- Pr3ScO6 [R-3]: hybrid DFT (HSE06) (remark: 4f levels left out) theoretical band gap 5.7 eV
- orthorhombic In2SiO5 [Pnnm]: PBE0 theoretical band gap 4.6 eV
- orthorhombic CdSiAsP [I212121]: DD-r²SCANH with spin-orbit coupling theoretical band gap 1.9 eV
- Sn(OH)Cl [C2/m]: DD-r²SCANH with spin-orbit coupling theoretical band gap 4.0 eV
- trigonal sulfur [P3221]: hybrid DFT (HSE06) theoretical band gap 2.9 eV [observed: S (Fddd): band gap 2.5 eV]
- monoclinic W2CuYO8 [P2/c]: hybrid DFT (HSE06) theoretical band gap 2.0 eV
- tetragonal germanium diselenide [I-42d], start: r²SCAN: GW (G0W0@r²SCAN) theoretical band gap 3.0 eV [observed: GeSe2 (amorphous, glass): optical gap 2.24 eV (approximate)]
- rhombohedral tricalcium tungstate [R-3]: hybrid DFT (HSE06) theoretical band gap 5.0 eV [observed: Ca3WO6 (P21/c): band gap 3.6 eV (powder, diffuse reflectance)]
- CaTiTeO6 [P312]: hybrid DFT (HSE06) theoretical band gap 4.3 eV
- tetragonal AlIn2P3 [I-4m2]: an optimally tuned hybrid with spin-orbit coupling theoretical band gap 2.2 eV
- pyrochlore In2Mn2O7: hybrid DFT (HSE06) theoretical band gap 2.7 eV
- Lu3TaO7 [C2221]: DD-RSH-CAM with spin-orbit coupling theoretical band gap 6.3 eV
- orthorhombic Zn2CdSe3 [Imm2]: G0W0 with spin-orbit coupling theoretical band gap 2.1 eV
- Pb2PoTe [R-3m]: hybrid DFT (HSE06) theoretical band gap 0.9 eV
- tetragonal GaZn2NaSe4 [I-42m]: DFT (r2SCAN) theoretical band gap 1.8 eV
- orthorhombic yttrium(III) telluride [Fddd]: hybrid DFT (HSE06) theoretical band gap 1.2 eV
- tetragonal CdAg2SiSe4 [I-42m]: r²SCAN+rVV10 theoretical band gap 0.8 eV
- rhombohedral Y4Ba3O9 [R32]: hybrid DFT (HSE06) theoretical band gap 4.8 eV [observed: Y4Ba3O9 (R3): band gap 5.59 eV (powder, diffuse reflectance)]
- K6Pb2O5 [P-1]: hybrid DFT (HSE06) theoretical band gap 3.1 eV
- Mg2VN3 [Cmc21]: hybrid DFT (HSE06) theoretical band gap 3.1 eV
- orthorhombic Cd2MgSe3 [Cmc21]: hybrid DFT (HSE06) theoretical band gap 2.2 eV
- Ru5Si3 [Pbam]: DFT-PBEsol theoretical band gap 0.0 eV
- monoclinic CdAg2SiSeS3 [Cm]: HSE06+D3 theoretical band gap 2.0 eV
- orthorhombic Al2MgGeN4 [Pmn21]: hybrid DFT (HSE06) theoretical band gap 4.8 eV